First-principles data

1. RbBrCl₂ (space group R3̄m): HSE cell volume per atom 32.4 Å^3/atom
2. cubic lead(II) fluoride: LDA cell volume per atom 16.3 Å^3/atom; vs experimental value: volume = 17.46 Å³/atom (diffraction)
3. indium zirconium chloride In₂ZrCl₆ (space group P3̄m1): r²SCAN cell volume per atom 29.0 Å^3/atom
4. Rh-Zn-Al compound Rh₂ZnAl (space group P4/mmm): GGA-PBEsol cell volume per atom 13.1 Å^3/atom
5. ordered Mg₀.₅Zn₀.₅O (space group Cmmm), +1% equibiaxial strain in (001): GGA-PBEsol cell volume per atom 12.5 Å^3/atom
6. Sc-Al-Rh compound ScAlRh₂ (space group Fm3̄m): GGA-PBEsol cell volume per atom 14.6 Å^3/atom
7. niobium tungsten titanium carbide NbWTi₂C₄ (space group R3m): GGA-PBEsol cell volume per atom 10.3 Å^3/atom
8. Zn₂GeTe₄ (space group I4̄2m): r²SCAN+D3(BJ)-ATM cell volume per atom 30.4 Å^3/atom
9. MgSiP2 (space group Cm): r²SCAN cell volume per atom 21.0 Å^3/atom; vs experimental value: MgSiP2 (I-42d): volume = 20.65 Å³/atom (diffraction)
10. thallium tin selenide TlSnSe₃ (space group P3̄1m): PBEsol+D3(BJ) cell volume per atom 26.1 Å^3/atom
11. Zn₄OTeS₂ (space group P4̄2m): OFR2 cell volume per atom 19.0 Å^3/atom
12. AlSb (aluminum antimonide) (space group F4̄3m): MS-PBEl cell volume per atom 30.1 Å^3/atom; vs experimental value: volume = 28.86 Å³/atom (diffraction)
13. AlB₃P₄ (space group Cm), +1.6% equibiaxial strain in (010): GFN1-xTB (tight binding) cell volume per atom 14.6 Å^3/atom
14. BaCa2Zn3O3S3 (space group R3): LC-ωPBE cell volume per atom 18.2 Å^3/atom
15. Y2Cl2I3Br (space group P1): HSE06+D3(BJ) cell volume per atom 36.4 Å^3/atom
16. CaMgS2 (space group Cmcm): GGA-PBEsol cell volume per atom 21.8 Å^3/atom
17. Ti-Ni-Pd compound Ti₂Ni₅Pd (space group C222): r²SCAN cell volume per atom 12.1 Å^3/atom
18. Mg-In compound MgIn₂ (space group R32): N12 cell volume per atom 23.9 Å^3/atom
19. CSi₇ (space group I4̄2m): r²SCAN cell volume per atom 17.1 Å^3/atom
20. SbBN₂ (space group P4̄m2): r²SCAN cell volume per atom 10.4 Å^3/atom
21. W-Ru-Pt-Ni compound W₂RuPt₃Ni₂ (space group Fmmm): r²SCAN cell volume per atom 14.0 Å^3/atom
22. TiMoNiAl (space group F-43m): r²SCAN cell volume per atom 14.0 Å^3/atom
23. Ga₃AsSb₂ (space group P3m1), pressurized to 6 GPa: r²SCAN+SOC cell volume per atom 24.6 Å^3/atom
24. Al-Ru compound AlRu (space group P4/mmm): GGA-PBEsol cell volume per atom 13.2 Å^3/atom; vs experimental value: AlRu (Pm-3m): volume = 13.39 Å³/atom (diffraction)
25. Ag-Cu-Al compound Ag₄CuAl₅ (space group P6̄m2): r²SCAN+SOC cell volume per atom 15.8 Å^3/atom
26. Sn3S2Se (space group Immm): PET-MAD-S 1.6 (machine-learned potential) cell volume per atom 25.6 Å^3/atom
27. NaAlP₂Se₃S₃ (space group P1): rVV10 cell volume per atom 23.2 Å^3/atom
28. B₃P₂Sb (space group Imm2), +2.4% [100] uniaxial strain: GGA-PBEsol cell volume per atom 13.6 Å^3/atom
29. niobium vanadium carbide NbVC (space group Cmmm): r²SCAN cell volume per atom 12.6 Å^3/atom
30. Cu-Sn compound Cu₃Sn (space group Pm3̄m): r²SCAN cell volume per atom 14.0 Å^3/atom; vs experimental value: Cu3Sn (Cmcm): volume = 14.29 Å³/atom (293 K, diffraction)
31. Au-In compound AuIn₂ (space group Fm3̄m): r²SCAN cell volume per atom 23.7 Å^3/atom; vs experimental value: volume = 22.91 Å³/atom (diffraction)
32. calcite calcium carbonate, pressurized to 16 GPa: SevenNet-0+D3(BJ) (machine-learned potential) cell volume per atom 10.5 Å^3/atom; vs experimental value: CaCO3 (R-3c) at ambient pressure: volume = 12.25 Å³/atom (297 K, diffraction)